## tantalum disilicide (TaSi2) (P3212, trigonal), Au(Si), 1 in 18
DFT-r2SCAN results
a: 4.802 Å
lattice parameter c: 6.610 Å
⟨d⟩ from the doped site to its 14 NNs: 2.880 Å
per-atom volume change ΔV/V0: 1.862 %

## CaLa5(110) (P4/mmm, tetragonal), 10.3 Å film
DFT-r2SCAN results
⟨dNN⟩: 3.602 Å
film thickness measured between the outermost atomic centers: 8.240 Å
shortest interatomic contact: 3.523 Å

## Ni5As2(110) (Ibam, orthorhombic), 10.3 Å film
DFT (LDA) results
remark: doubtful: it includes the strain energy of another functional's geometry
surface energy σ: 1.60 J m-2

## Au8AgIn2 (Immm, orthorhombic)
optPBE-vdW results
remark: doubtful: it includes the strain energy of another functional's geometry
formation enthalpy: -0.07 eV atom⁻¹

## SrCaWO5 (P1, triclinic)
DFT-PBEsol results
electron effective mass m*: 3.25 m_0

## Ni9Si2Sb (P4/mmm, tetragonal)
PET-OMat-S (machine-learned potential) results
B0: 196 GPa

## Hf7TaC6N2 (Cm, monoclinic), V(Hf) (q = 0) (site 1 of 7), 48-atom cell
r2SCAN+SOC results
D(E) averaged from about 0.4 eV below to about 0.4 eV above EF: 0.171 states/eV per atom

## fluorite-type uranium dinitride(111), 12.1 Å film
DFT-PBEsol results
ionization potential (IP): 5.44 eV

## CoNiSi2(010) (Pmc21, orthorhombic), 11.5 Å film
DFT-r2SCAN results
WF: 4.15 eV

## MoVS3Se (P3m1, trigonal), v(S) (q = 0) (site 3 of 6), 36-atom cell, from the pure elements
HSE06+D3(BJ) results
remark: doubtful: it includes the strain energy of another functional's geometry
formation energy: 2.40 eV

## Ca2RuIr3Si4 (P-4m2, tetragonal), Ni(Ru), 1 in 4
DFT-HSE06 results
D(E) averaged from about 0.4 eV below to about 0.4 eV above EF: 0.353 states/eV per atom

## strontium oxyorthosilicate (Sr3SiO5) (P4/ncc, tetragonal), Rb(Sr) (6-fold site), 1 in 12
DFT-r2SCAN results
a: 7.003 Å
lattice parameter c: 10.82 Å
⟨d⟩ from the doped site to its 6 NNs: 2.752 Å
per-atom volume change ΔV/V0: 1.599 %

## 1T-SnSe2 (P-3m1), P substituting for Sn, 1 in 9
DFT (LDA) results
remark: doubtful
total spin moment per cell: 0.005 Bohr magnetons
maximum atom-resolved spin moment: 0.000 Bohr magnetons

## ZrNbO4F (P2221), Cl substituting for O (next to 1 Nb), 1 in 16
DFT-PBEsol results
remark: doubtful
total spin moment per cell: 0.192 Bohr magnetons
maximum atom-resolved spin moment: 0.040 Bohr magnetons

## monoclinic zirconium oxide
DFT-PBEsol results
a: 5.128 Å
cell parameter along the b axis: 5.212 Å
lattice parameter c: 5.295 Å
experiment: a = 5.148, b = 5.203, c = 5.316 Å (on the paper's own axes)

## SrMgPd2Hg (F222, orthorhombic)
AM05 results
D(E) averaged from about 0.4 eV below to about 0.4 eV above EF: 0.363 states/eV per atom

## Ag8Cu (P-31m), (0001) surface, 6.9 Å film
DFT-HSE06 results
calculated Eg: 0.00 eV

## La2Pd3AlSi4 (P-4m2, tetragonal), H(i) (q = 0), 40-atom cell, from the pure elements
DFT-PBEsol results
formation energy: 0.32 eV

## Ba3Sr2Ca (Cmmm), (100) surface, 9.9 Å film
DFT-PBEsol results
remark: doubtful
D(E) averaged from about 0.2 eV below to about 0.2 eV above EF: 1.399 states/eV per atom

## HfTiS2Se2 (C2/m), sheet, 1 layer
rVV10 results
formation enthalpy: -1.27 eV atom⁻¹

## SnZnSSe, In(Zn) in a sheet, 1 in 9
DFT-HSE06 results
remark: doubtful: the k-mesh, or the interpolation on it, may be too coarse
CBM depth below vacuum: 4.11 eV

## LaTi7Ni4 (Imm2, orthorhombic), far pair
HISS results
remark: doubtful: it includes the strain energy of another functional's geometry
energy change ΔE on forming the pair from isolated defects: -1.359 eV

## TaMoN (P4/nmm), (110) surface, 8.7 Å film
DFT-r2SCAN results
WF: 3.75 eV

## ScCoC2 (P4/nmm), (100) surface, 8.3 Å film
DFT-HSE06 results
D(E) averaged from about 0.2 eV below to about 0.2 eV above EF: 0.149 states/eV per atom